## PtGa (P213)
DFT (r2SCAN) results
width of the photon-energy range with indefinite permittivity: 0.00 eV
chroma C*: 7
L* colour parameter: 77
a* (redness/greenness): -7
colour coordinate b*: 0.00
smallest principal plasma frequency ħω_p: 3.30 eV

## VH2BO5 (No. 9)
hybrid DFT (HSE06) results
computed minimum direct band gap: 3.63 eV

## Li2Hg3PbBi4 (No. 99)
r2SCAN+rVV10 results
D_calc: 10.47 g/cm³
cohesive energy per atom: 2.00 eV per atom
density of states at the Fermi level: 0.366 per eV per atom

## KW4O8 (No. 87)
DFT (r2SCAN) results
ΔE_f: -2.0 eV per atom

## RhTaO4 (No. 109)
DFT (r2SCAN) results
r2SCAN electronic dielectric constant: 7.59

## ordered GeBr0.5Cl1.5 (No. 11)
optB86b-vdW results
D_calc: 3.50 g/cm³
E_compound − E_competing phases: 7 meV/atom

## MgBeW2N4 (R3m)
B3LYP results
computed minimum direct band gap: 1.34 eV
D_calc: 9.99 g/cm³

## CaSmCoO4 (No. 107)
mBJ results
remark: 4f levels left out
computed minimum direct gap minus fundamental gap with the modified Becke–Johnson potential: 0.25 eV

## Ti2AlB2 (No. 187)
PBEsol, quasi-harmonic to first order results
average linear thermal expansion coefficient at 300 K (PBEsol): 6.4 10⁻⁶/K
mean linear CTE (300–1000 K, PBEsol): 7.9 10⁻⁶/K
thermodynamic Gruneisen parameter γ_th from PBEsol at T = 300 K: 1.23
α_a at 300 K (PBEsol): 6.3 10⁻⁶/K
α_b (300 K, PBEsol): 6.3 10⁻⁶/K
CTE ∥ c at 300 K (PBEsol): 6.6 10⁻⁶/K

## antiperovskite Sr3BiN
r2SCAN+rVV10 results
volume per atom: 28 Å³ per atom

## Li2MgPdO3 (No. 47), temperature: 300
DFT (r2SCAN) results
mean κ_lat at 300 K with no phonon–isotope scattering (r2SCAN phonon BTE): 12.47 W/(m K)
four-phonon contribution to the total scattering rate of heat-carrying phonons at 300 K (BTE, r2SCAN): 7 %
cutoff MFP giving half of the total lattice thermal conductivity at 300 K by the BTE with the r2SCAN meta-GGA: 20.3 nm

## LuMgInGa (No. 47)
DFT (r2SCAN) results
300 K resistivity of 8-nm-wide square nanowires calculated with the r²SCAN functional: 24.6 uOhm cm

## KNO3 (No. 186)
DFT (r2SCAN) results
ε(0): 4
expt.: KNO3 (niter, Pnma): static permittivity = 5

## Zr3N (P63/mmc)
DFT (r2SCAN) results
D_calc: 6.57 g/cm³
cohesive energy per atom: 6.43 eV per atom
density of states at the Fermi level: 0.87 per eV per atom

## LiGaH4 (No. 63)
r2SCAN+rVV10 results
computed minimum direct band gap: 5.60 eV

## TlYSe2 (No. 166)
r2SCAN+rVV10 results
m_h* along the heaviest direction: 0.44 m₀
energy separation to the next band at the valence band maximum: 1.12 eV
minimum interband spacing to the next-higher band over near-edge electron states: 0.00 eV
minimum splitting between the top two valence bands near the VBM: 1.03 eV

## Cu3TiSe4 (No. 215)
DFT (r2SCAN) results
D_calc: 5.16 g/cm³
E_compound − E_competing phases: -22 meV/atom
cohesive energy per atom: 3.95 eV per atom
density of states at the Fermi level: 1.10 per eV per atom

## Tl2DyCuSe3 (No. 160)
DFT (r2SCAN) results
remark: 4f moments left out
net spin moment: 0.0 Bohr magnetons per atom

## Cs2SrH2F2 (No. 139)
r2SCAN+rVV10 results
ΔE_f: -1.9 eV per atom

## CsTeF5 (P1)
hybrid DFT (HSE06) results
computed minimum direct band gap: 6.98 eV

## SrCuSeF (No. 129)
DFT (r2SCAN) results
minimum direct band gap in r2SCAN (starting point of the model): 1.68 eV
expt.: SrCuSeF (P4/nmm): optical gap = 2.8 eV (at an unstated temperature, by optical transmission, on a film)

## Cs3Au3Bi2 (R-3m)
r2SCAN+rVV10 results
net spin moment: 0.0 Bohr magnetons per atom

## Heusler Co2TiAl
DFT (r2SCAN) results
volume per atom: 12 Å³ per atom

## RbNbCl6 (No. 216)
r2SCAN+rVV10 results
volume per atom: 30 Å³ per atom